r2SCAN run on Cl6 In1 Li1 Rb2 in R-3m finished: ρ = 3.150 g/cm³, ⟨dNN⟩ = 2.729 Å, a-axis lattice constant = 7.168 Å, c-axis lattice parameter = 35.92 Å, Rb–neighbour distance averaged over the 12 closest atoms = 3.619 Å
optB88-vdW run on Pt3 S2 Se6 Sn1 in P3m1 finished: density of states N(E) averaged over approximately EF ± 0.4 eV = 0.147 states/eV per atom
PBEsol run on Ge1 Si1 Ti1 in P2/c finished: atomic volume = 14.6 Å^3/atom
LDA run on Mo1 S4 Ta1 in Pmmn, nanosheet, 2-layer finished: vacuum work function = 6.16 eV
LDA run on AlNbO4 in Pnc2 (remark: doubtful) finished: me* = 3.16 m0
LDA run on O1 Zn1, (10-10) facet, 11.4 Å thick layer finished: IP = 6.10 eV [expt.: ionisation energy 7.82 eV ((10-10) face)]
PBE run on half-Heusler TiNiSi, (1 1 0) facet, 5.9 Å thick layer finished: ⟨dNN⟩ = 2.342 Å, z_max − z_min of the slab's atomic positions = 3.936 Å, shortest nearest-neighbor distance = 2.323 Å
r2SCAN run on Ga2 In1 P3 in P6_3mc, (10-10) facet, 6.8 Å thick layer finished: ⟨dNN⟩ = 2.354 Å, z_max − z_min of the slab's atomic positions = 5.292 Å, shortest nearest-neighbor distance = 2.255 Å
SevenNet-0 (machine-learned potential) run on B2 MnPd, (1 1 0) facet, 4.3 Å thick layer (remark: not the ground state) finished: surface energy = 1.23 J m-2
PBEsol run on Ge1 O8 Si2 Sn1 in C2 finished: longitudinal sound speed in the polycrystalline material = 3.537 km/s, aggregate shear-wave velocity VS = 2.522 km/s, Debye temperature (elastic) = 327.1 K
EAM (force field) run on Co3Fe in Pm-3m, (111) surface, 8.0 Å film finished: surface energy = 1.81 J m-2
PBE run on N2 V1 W1 in P-6m2, (11-20) facet, 8.5 Å thick layer finished: computed energy gap = 0.00 eV
PBEsol run on Hg2 Mg1 Te3 in I-4m2, (1 0 0) facet, 6.9 Å thick layer finished: IP = 5.08 eV
revPBE run on Pt1 Se2, nanosheet finished: IP = 5.59 eV
optB88-vdW run on Sb4SeSTe4 in Pm, sheet, 2 layers (remark: doubtful) finished: electron affinity = 4.70 eV
PBEsol run on ordered Hf0.5Zr0.5N in P4/mmm, B_N (next to 2 Hf and 4 Zr), 1-in-16 replacement finished: density of states N(E) averaged over approximately EF ± 0.4 eV = 0.302 states/eV per atom
PBE0@PBE run on ordered Mg0.5Zn0.5Se in P3m1, (11-20) facet, 8.3 Å thick layer finished: computed energy gap = 4.09 eV
PBEsol run on Cu2 Er1 Y1 in Fm-3m finished: E_form = -0.24 eV atom⁻¹
PBEsol run on Fe1 Ni1 in P-6m2, (11-20) facet, 4.9 Å thick layer finished: density of states N(E) averaged over approximately EF ± 0.2 eV = 1.065 states/eV per atom, spin polarization around the Fermi energy = -59.65 %, maximum atom-resolved spin moment = 2.932 μ_B
LDA run on As1 Ga5 P3 Sb1 in Cm, neutral V_Ga (site 5 of 5), simulation box of 30 atoms (remark: doubtful) finished: total spin moment per cell = 0.000 μ_B, maximum atom-resolved spin moment = 0.000 μ_B
PBE run on Mn3Ga in P-6m2 (remark: doubtful) finished: density of states N(E) averaged over approximately EF ± 0.4 eV = 1.021 states/eV per atom, spin polarization around the Fermi energy = -11.28 %, maximum atom-resolved spin moment = 0.959 μ_B [expt.: Mn3Ga (I4/mmm): ordered moment 3 μB (powder, for Mn, neutron diffraction)]
LDA run on Al2 Ni1 Ta1 in I-4m2, (1 0 0) facet, 5.6 Å thick layer finished: vacuum work function = 4.54 eV
PET-OMat-S (machine-learned potential) run on Ba1 O6 Sb1 Sr1 V1 in Pm (remark: doubtful: it relaxed to a cell whose proportions differ from the given one's by over 8%) finished: bulk modulus = 71 GPa
PBEsol run on Ge3C in P-4m2 finished: a-axis lattice constant = 3.621 Å, c-axis lattice parameter = 10.29 Å